Calculated properties

- AuAl$_{3}$ [Pm$\bar{3}$m]: PBEsol+SOC DOS near E$_{F}$ (about ±0.2 eV) 0.368 states/eV per atom, average band velocity magnitude at E$_{F}$ 11.89 10⁵ m/s
- Hg$_{4}$SSe$_{2}$Te [Pm]: PET-MAD-S 1.6 (machine-learned potential) cell volume per atom 30 Å^3/atom
- Ti2CaBaO6 [Pmm2, #25]: HSEsol theoretical min. direct gap 4.138 eV
- TiSiC$_{2}$ [P3m1]: DFT-HSE06 theoretical band gap E$_{g}$ 1.6 eV
- Fe6AlPN2 [I-42m]: PET-OMat-S (machine-learned potential) (remark: without LO-TO splitting) top zone-centre optical mode 626 cm⁻¹
- SnSc$_{2}$CdO$_{6}$ [P$\bar{6}$m2]: MACE-MPA-0 (machine-learned potential) formation energy -2.3 eV atom⁻¹
- AlCo$_{2}$W [P4/mmm]: DFT-r2SCAN cell volume per atom 12 Å^3/atom
- Ti$_{3}$HfO$_{8}$ [C2/m]: PET-MAD-S 1.6 (machine-learned potential) cell volume per atom 11 Å^3/atom
- ZnMgO$_{2}$ [C2/m]: rigid-ion Morse (force field) cell volume per atom 9 Å^3/atom
- Al$_{2}$GaAs$_{3}$ [P3m1], biaxially strained by +0.5% in the (0001) plane: HSE06@PBE theoretical min. direct gap 1.783 eV
- B2 FeCo [Pm$\bar{3}$m], external pressure of 5 GPa: DFT-PBE lattice constant a 2.819 Å, mass per unit volume 8.510 g/cm³, mean NN distance 2.441 Å, minimum first-shell coordination distance d$_{min}$ of Co 2.441 Å, distance from Co to its farthest first-shell neighbor 2.441 Å, relative change in volume ΔV/V$_{0}$ -2.370 % [observed: FeCo (wairauite, Pm-3m) at ambient pressure: a = 2.86 Å, density 8.23 g/cm³ (calculated from X-ray cell)]
- Ni$_{3}$Fe$_{2}$Mn [P4/mmm], +1% biaxial strain parallel to (001), zero out-of-plane strain: DFT (LDA) net spin moment 1.1 μB per atom
- Ni$_{2}$Pd [C2/c], biaxially strained by +1.6% in the (010) plane: DFT-PBEsol distance from Ni to its farthest first-shell neighbor 2.624 Å, strain perpendicular to the (010) plane -1.200 %
- Ge$_{5}$S$_{4}$Se$_{6}$ [P$\bar{3}$m1]: rev-vdW-DF2 mass per unit volume 4.933 g/cm³, mean NN distance 2.519 Å, lattice constant a 3.543 Å, unit-cell edge length c 29.89 Å, mean distance d$_{avg}$ of the 6 nearest atoms from the Ge site 2.525 Å
- YBe$_{2}$N$_{2}$Cl [P$\bar{6}$m2], biaxially strained by +0.8% in the (0001) plane: DFT-PBE strain perpendicular to the (0001) plane -0.079 %
- Al$_{2}$GaPAs$_{2}$ [P3m1], -1.5% uniaxial strain parallel to [0001]: DFT-PBE cell volume per atom 22 Å^3/atom
- Sn$_{5}$Ge$_{11}$ [Pm], +1.6% biaxial strain parallel to (001), zero out-of-plane strain: DFT-HSE06 (remark: doubtful: the step to a band edge, which was taken from another method's bands, may not hold here) theoretical band gap E$_{g}$ 0.0 eV
- cubic calcium metastannate: DFT-PBE lattice constant a 4.066 Å, mass per unit volume 5.107 g/cm³, mean NN distance 2.202 Å [observed: a = 3.945 Å (diffraction); CaSnO3 (perovskite type, Pnma): density 5.572 g/cm³ (X-ray cell volume)]
- lithium bisulfide [Pmc2$_{1}$], -2% uniaxial strain parallel to [010]: HSE06@PBE theoretical band gap E$_{g}$ 4.6 eV
- Cr$_{3}$Ni$_{2}$Sr$_{5}$O$_{14}$ [C2/m]: PBE+U cell volume per atom 13 Å^3/atom
- NbSi2C3 [I-4m2]: PET-OMat-S (machine-learned potential) C$_{44}$ 38.34 GPa, Poisson's ratio (Hill) 0.351, longitudinal sound velocity v$_{l}$ (polycrystalline) 7.959 km/s, S-wave velocity of the polycrystalline material 3.815 km/s, θ$_{D}$ from elastic constants 561.2 K
- H2TaNbO6 [R3]: SevenNet-0 (machine-learned potential) (remark: doubtful: it includes the strain energy of another functional's geometry) formation energy -1.7 eV atom⁻¹
- Fe2Co3Pt3 [P4mm]: DFT-PBEsol net spin moment 1.4 μB per atom
- antifluorite dilithium oxide, biaxially strained by +1.6% in the (111) plane: MACE-MPA-0+D3(BJ) (machine-learned potential) strain-induced change in total energy 2.199 meV atom⁻¹, average in-plane stress (tensile positive) 2.704 GPa